Simulation summary

Co5PtPdNi3 (space group Amm2) by PET-OMat-S (machine-learned potential) => atomic volume 11.9 Å³/atom
Ga3AlPAs3 (space group Pmm2, No. 25) by DFT-LDA (remark: doubtful: it includes the strain energy of another functional's geometry) => ΔEf -0.37 eV per atom
n-decane (C10H22), at 0.5 GPa by r²SCAN+D3(BJ) => calculated energy gap 7.22 eV
TiV4W (space group F-43m, No. 216) by DFT (PBEsol) => Poisson's ratio from the Hill-averaged bulk and shear moduli 0.401, longitudinal sound velocity vl (polycrystalline) 5.546 km/s, transverse acoustic velocity vT in polycrystalline form 2.257 km/s, ΘD (elastic) 315.7 K
NaO (space group Cmce, No. 64) by HSE06 hybrid DFT => calculated minimum direct energy gap 4.650 eV, harmonic mean of the directional hole effective masses 2.842 mₑ
Li2SnF6 (space group P321, No. 150), (10-10)-plane biaxial strain: +1% by MACE-MPA-0 (machine-learned potential) => energy relative to the unstrained structure 0.409 meV atom⁻¹, average in-plane stress (σxx + σyy)/2 (tensile > 0) 0.497 GPa
9R-BaRuO3 (space group R-3m) by SevenNet-0 (machine-learned potential) => atomic volume 14.4 Å³/atom [lab value: volume 13.78 Å³/atom (diffraction)]
RbKS (space group Pnma, No. 62) by DFT-LDA => ΔEf -1.18 eV per atom
CoMnNi4 (space group Pm, No. 6) by DFT (PBEsol) => N(E) within ~0.2 eV of EF 1.306 states/eV per atom, spin polarization ratio near the Fermi energy -33.88 %, maximum atom-resolved spin moment 2.597 μB
CClN (space group I4mm) by r²SCAN+D3(BJ) (remark: doubtful) => effective mass of electrons 1.25 mₑ
GeBiSbTe4, sheet, +2.4% biaxial strain in its plane by GW (G0W0@PBE) => calculated minimum direct energy gap 0.771 eV
C6H6AlIO2 (space group P-1, No. 2), at 0.5 GPa by HSE06+D3 => calculated energy gap 3.98 eV
Nb2TiMo (space group P4/mmm, No. 123) by v2-sregTM => N(E) within ~0.2 eV of EF 1.339 states/eV per atom, ⟨vF⟩ 3.832 10⁵ m/s
C28H16N2 (space group C2/c, No. 15), +2.4% shear, axes [010] and [001] by r²SCAN+D3(BJ)-ATM => energy relative to the unstrained structure 0.036 meV atom⁻¹, shear stress 0.039 GPa
ordered Ga0.4In0.6N (space group C2/m, No. 12) by r2SCAN meta-GGA => atomic volume 11.4 Å³/atom
ZnZrPd2 (space group P63/mmc, No. 194) by vdW-DF-cx => atomic volume 16.7 Å³/atom
CdNb2O6 (space group C2/m, No. 12) by r2SCAN meta-GGA => onset of the high-absorption region (α ≥ 10/μm) 4.526 eV, reflectivity R(λ = 589 nm) 14.71 %, index of refraction at 589 nm 2.244, k (589 nm) 0.000, index of refraction at 193 nm 2.018, k (193 nm) 1.486
SrPdBr6 (space group R-3), +2% uniaxial strain along [1-100] by mTASK => calculated energy gap 1.46 eV
CaCoNiSi2 (space group I-4m2, No. 119) by r2SCAN meta-GGA => N(E) within ~0.4 eV of EF 0.614 states/eV per atom
SmAg2Zn (space group R-3m) by r2SCAN meta-GGA => net spin moment 1.51 μ_B/atom
LaLiIn5 (space group P4/mmm, No. 123) by DFT (PBEsol) => ΔEf -0.35 eV per atom
Fe2AsI (space group R3m), at 3 GPa by r²SCAN+rVV10 => net spin moment 1.26 μ_B/atom
TiNb2Mn3 (space group P4/mmm, No. 123) by LDA+SOC => maximum atom-resolved spin moment 0.023 μB
ordered Hf0.5Ti0.5O2 (space group Pm, No. 6) by LDA (VWN) => calculated energy gap 2.21 eV [lab value: Hf0.5Ti0.5O2 (orthorhombic, Pbcn): optical gap 3.42 eV (film, annealed, indirect allowed transition, XPS Hf:Ti 0.38:0.62, optical absorption)]